Calculated properties

r2SCAN run on TlLaTe2 (#166) finished: magnetic moment = 0.0 Bohr magnetons per atom
PBEsol run on ScRe3OsSi2 (Amm2) finished: ΔE_f = -0.5 eV atom⁻¹
r²SCAN+rVV10 run on CsSi (#15) finished: calculated density = 3.49 g/cm³, cohesive energy = 2.98 eV atom⁻¹
HSE06 run on LiAg2PS4 (#121) finished: calculated band-gap energy = 2.8 eV
r2SCAN run on SrCaCo2O5 (#26) finished: average volume per atom = 12 Å³/atom
r2SCAN run on PaSc (I41/amd), no spin finished: ΔE_f = 0.1 eV atom⁻¹
r2SCAN run on Dy2SiPo (R-3m) finished: ΔE_f = -1.1 eV atom⁻¹
HSE06 run on BiIrF6 (R-3) finished: calculated band-gap energy = 3.2 eV
r2SCAN run on Mg3SiSe4Cl2 (Pnma) finished: calculated density = 3.51 g/cm³, ΔE vs. competing phases = 7 meV per atom, cohesive energy = 3.65 eV atom⁻¹
r2SCAN run on B27 TiSi finished: ΔE_f = -0.8 eV atom⁻¹ [experiment: formation enthalpy -39.2 kcal/mol (298 K)]
r2SCAN run on Fe2O3 (Cm) finished: average volume per atom = 11 Å³/atom [experiment: Fe2O3 (R-3c): volume 10.06 Å³/atom (diffraction)]
PBE run on hexagonal LiIO3 finished: magnetic moment = 0.0 Bohr magnetons per atom